Calculated properties

- CeS in Fm-3m: r2SCAN+D3 length of lattice vector a 5.775 Å [measured: a = 5.78 Å (NaCl type)]
- ytterbium orthovanadate in No. 141: DFT-r2SCAN crystal cohesive energy 6.09 eV per atom
- AgBiP2S6 in P-1: DFT-HSE06 (remark: it relaxed far from the starting structure) E_form -0.3 eV per atom
- orthorhombic CaCl2 in Pnnm: vdW-DF3-opt2 V/N 27 A^3/atom [measured: volume 28.09 Å³/atom (diffraction)]